Simulation summary

rock salt strontium oxide, at 16 GPa by PBEsol → lattice constant a 4.921 Å, density 5.777 g/cm³, mean distance to the nearest neighbour 2.460 Å, shortest distance from Sr to its first shell of neighbours 2.460 Å, longest distance from Sr to its first shell of neighbours 2.460 Å, change in volume -11.96 %; vs observed: SrO (Fm-3m) at ambient pressure: a = 5.16 Å (powder, X-ray diffraction); SrO (cubic, Fm-3m) at ambient pressure: density = 5.1 g/cm³ (298 K)
TiNbSi2 (C2/m) by HSE06 → density of states within about 0.2 eV of the Fermi level 0.394 states/eV per atom, mean Fermi velocity 5.924 10⁵ m/s
PbHg4S4Se (R3m, rhombohedral) by EV93 → hole mass (harmonic mean over directions) 0.251 m_e
GaAl2B2N5 (Imm2, orthorhombic) by r2SCAN → hole mass (harmonic mean over directions) 0.939 m_e
Lu2AgSn (Fm-3m), on the lattice of Y2AgSn by r2SCAN → calculated band gap 0.0 eV
La4Hg3Ga (R-3m, rhombohedral) by PET-OMAD-S (machine-learned potential) → elastic constant C11 79.34 GPa, elastic constant C12 50.53 GPa, elastic constant C13 40.78 GPa, elastic constant C33 90.02 GPa, elastic constant C44 5.33 GPa
CsAlSe3 (Cc, monoclinic), +1.6% biaxial strain in the (001) plane by BEEF-vdW → volume 37 Å³ per atom
Mg2Al (P6_3/mmc, hexagonal) by r2SCAN+rVV10 → volume 20 Å³ per atom